Simulation summary

At the DFT-r2SCAN level, Pt3Hf (#166) shows a mean atomic volume of 16.1 Å³ per atom. In the lab, Pt3Hf (P63/mmc) shows a volume of 15.83 Å³/atom (diffraction).

According to DFT-r2SCAN, Rh3LaB2 (#191) has a mean atomic volume of 13.6 Å³ per atom. Experiment gives it a volume of 13.63 Å³/atom (diffraction).

At the DFT-r2SCAN level, Ti5Zr2N8 (#12) shows a mean atomic volume of 10.7 Å³ per atom.

At the r2SCAN+rVV10 level, orthorhombic lanthanum indate shows a mean atomic volume of 13.9 Å³ per atom. Experimentally, it has a volume of 13.97 Å³/atom (295 K, diffraction).

According to DFT-PBE, Rh3Th (#221) has a mean atomic volume of 17.6 Å³ per atom. Measurements on it find a volume of 17.73 Å³/atom (diffraction).

According to DFT-r2SCAN, Fe2ThGeSi (#107) has a mean atomic volume of 17.1 Å³ per atom.

At the vdW-DF-cx level, potassium hexafluoroiodate (#148) shows a mean atomic volume of 16.9 Å³ per atom.

According to DFT-PBE, Pd2ScY (#225) has a mean atomic volume of 20.0 Å³ per atom.

At the DFT-r2SCAN level, yttrium oxysulphide (#71) shows a mean atomic volume of 19.4 Å³ per atom.

At the r2SCAN+rVV10 level, GaBaGe (#194) shows a mean atomic volume of 27.3 Å³ per atom.

According to DFT-r2SCAN, LuPd3 (Pm-3m) has a mean atomic volume of 16.6 Å³ per atom. As measured, it has a volume of 16.35 Å³/atom (diffraction).

At the DFT-r2SCAN level, Cu4Y2La (#71) shows a mean atomic volume of 21.2 Å³ per atom.

According to DFT-r2SCAN, NdMgNi2 (Pmma) has a mean atomic volume of 18.7 Å³ per atom.

At the DFT-r2SCAN level, CuLaS2 (#14) shows a mean atomic volume of 20.7 Å³ per atom. When it is measured, the volume is 20.70 Å³/atom (diffraction).

According to DFT-r2SCAN, VKTeO5 (#14) (no spin) has a mean atomic volume of 17.7 Å³ per atom. Experiment gives VKTeO5 (P21/c) a volume of 15.41 Å³/atom (293 K, diffraction).

At the DFT-r2SCAN level, Mg2CaF6 (#62) shows a mean atomic volume of 11.8 Å³ per atom.

At the DFT-r2SCAN level, RuErSi (#129) shows a mean atomic volume of 18.7 Å³ per atom.

According to DFT-r2SCAN, Bi2Hf4N3 (P-3m1) has a mean atomic volume of 17.2 Å³ per atom.

At the DFT-r2SCAN level, IrTe2 (P-1) shows a mean atomic volume of 25.4 Å³ per atom. In the lab, IrTe2 (C2) shows a volume of 23.77 Å³/atom (100 K, diffraction).

At the DFT-r2SCAN level, TmPt3 (Pm-3m) shows a mean atomic volume of 16.7 Å³ per atom. Experimentally, it has a volume of 16.48 Å³/atom (diffraction).

At the DFT-r2SCAN level, MgLaSi (#129) shows a mean atomic volume of 24.4 Å³ per atom.

According to DFT-r2SCAN, ZnPdRa (#194) has a mean atomic volume of 28.1 Å³ per atom.

At the DFT-r2SCAN level, CaNa2P4O12 (#125) shows a mean atomic volume of 12.1 Å³ per atom. In the lab, it shows a volume of 11.83 Å³/atom (diffraction).

At the DFT-r2SCAN level, BiPt2Sb (#187) shows a mean atomic volume of 22.0 Å³ per atom.

According to r2SCAN+rVV10, HfNI (R-3m) has a mean atomic volume of 20.6 Å³ per atom.

According to DFT-r2SCAN, NiGdGe (#62) has a mean atomic volume of 18.0 Å³ per atom.

At the DFT-r2SCAN level, Al3Os (#136) shows a mean atomic volume of 17.6 Å³ per atom.

According to DFT-r2SCAN, AgLiO2 (#127) has a mean atomic volume of 11.4 Å³ per atom.

According to DFT-r2SCAN, Ti5CN7 (#47) has a mean atomic volume of 12.0 Å³ per atom.

At the DFT-r2SCAN level, ZrPbCsF7 (#63) shows a mean atomic volume of 19.1 Å³ per atom.

At the r2SCAN+rVV10 level, Ca2CuCd2P3 (P63/mmc) shows a mean atomic volume of 20.5 Å³ per atom.

At the DFT-PBE level, Ni2KSi2 (#139) shows a mean atomic volume of 19.4 Å³ per atom.